Computed values

ordered In0.75Al0.25P in P-4m2, No. 115 by GGA-PBEsol → cell length a 4.082 Å, length of lattice vector c 11.54 Å, mass density 4.277 g cm⁻³, mean nearest-neighbor separation 2.482 Å
Rb3TaO8 in I-42m by GGA-PBEsol → cell length a 7.063 Å, length of lattice vector c 7.962 Å, mass density 4.727 g cm⁻³, mean nearest-neighbor separation 1.868 Å [lab value: a = 7.062 Å (single crystal, 293 K, single-crystal X-ray diffraction)]